Simulation summary

compound & symmetry & case & measured & theory & result \\
\hline
Si: silicon with 1 Pt and 3 H added, in charge state +1, structure b82d60 & - & - & - & PBEsol & relative energy (starting structure = 0) -0.35 eV \\
LaBi₂O₄I & P4/mmm, no. 123 & - & - & HSE06+D3 & calculated bandgap 2.09 eV \\
Au₂Be & I4/mcm, no. 140 & - & - & DFT (PBE) & volume per atom 14.7 Å3/atom \\
CaScSn & I4/mmm, no. 139 & (001)-oriented surface & - & DFT (PBE) & surface energy per unit area 0.44 J m⁻² \\
BaAg₄S₃ & Cmcm, no. 63 & - & - & r²SCAN+rVV10 & total magnetic moment per atom 0.00 μ_B/atom \\
BaPt2Al2 & P4/nmm & - & - & r2SCAN meta-GGA & E_form -0.96 eV per atom \\
IrTeI & Pmmn, no. 59 & - & - & r²SCAN+rVV10 & volume per atom 28.6 Å3/atom \\
HfRe & Pm3̄m, no. 221 & - & - & DFT (PBE) & total magnetic moment per atom 0.00 μ_B/atom \\
Zn₃(AsO₄)₂ & P2₁/c, no. 14 & - & Zn3(AsO4)2 (phase not stated): density 4.913 g/cm³ (288 K) & r2SCAN meta-GGA & crystal density 4.58 g/cc; decomposition energy (negative if stable) 6 meV/atom; cohesion energy 4.05 eV per atom \\
La₂NiO₄ & Immm, no. 71 & - & La2NiO4 (P42/ncm): ordered moment 1.7 μB (for Ni, roughly) & r²SCAN+U & maximum local magnetic moment 1.60 Bohr magnetons; magnetisation μ0M 0.00 T; E(lowest non-FM order) − E(FM) -122 meV per magnetic atom \\
S in Al18Ga28In2N48 & - & - & - & HSE (32% exact exchange) & energy above the composition-weighted average of the unstrained binaries 29 meV per cation \\
Pb₂Bi₂O₂S₃ & C2/m, no. 12 & - & - & r²SCAN+rVV10 & crystal density 7.92 g/cc; decomposition energy (negative if stable) 29 meV/atom; cohesion energy 3.80 eV per atom \\
Pb₂GeSiO₆ & P3̄1c, no. 163 & - & - & r²SCAN+rVV10 & crystal density 6.96 g/cc; decomposition energy (negative if stable) 46 meV/atom; cohesion energy 5.18 eV per atom \\
Si, doped with 10^19.55 cm⁻³ Ga, grown at 1200 °C & - & - & - & HSE (25% exact exchange in Si, 33% in Ge) defect energies with mass action & base-10 logarithm of the hole concentration per cm³ 19.55; decimal logarithm of the solubility in atoms per cubic centimetre 20.06; supersaturation of the dopant -0.274 eV \\
Li–O in 400 nm of Ga18In18N36, doped to 3e17 cm⁻³ & - & - & - & HSE06 multiphonon and radiative capture in SRH statistics & log10 of the trap-assisted (SRH) recombination lifetime -9.58 s \\
BaPtAs & P-6m2 & - & - & r2SCAN meta-GGA & total magnetic moment per atom 0.00 μ_B/atom \\
Al2SbAs & I-42d & - & - & r²SCAN+D4 & total magnetic moment per atom 0.00 μ_B/atom \\
3C-SiC:ClV⁺ with back Sn and strain (%) = (+2, −1, −2) & - & - & - & PBE (216 sites) & ZFS parameter D 766.7 MHz; contact hyperfine parameter a for ¹³C on site C1 53.8 MHz; dipolar coupling constant b for ¹³C on site C1 22.1 MHz \\
MgBe₂O₃ & Cmc2₁, no. 36 & - & - & r2SCAN meta-GGA & crystal density 3.06 g/cc; decomposition energy (negative if stable) 56 meV/atom; cohesion energy 5.89 eV per atom \\
CuBeBr₃ & C222, no. 21 & - & - & r²SCAN+rVV10 & crystal density 4.48 g/cc; decomposition energy (negative if stable) 29 meV/atom; cohesion energy 3.29 eV per atom \\
TlCaI₃ & C2/m, no. 12 & - & - & r2SCAN meta-GGA & crystal density 4.58 g/cc; decomposition energy (negative if stable) 28 meV/atom; cohesion energy 2.98 eV per atom \\
LiPaO₃ & I4₁/amd, no. 141 & - & - & r²SCAN+rVV10 & E_form -3.45 eV per atom \\
La2Ni2Zn & C2/c & - & - & r2SCAN meta-GGA & volume per atom 20.4 Å3/atom \\
HfNI & P4/nmm, no. 129 & - & - & r2SCAN meta-GGA & ε∞ (r2SCAN) 6.35 \\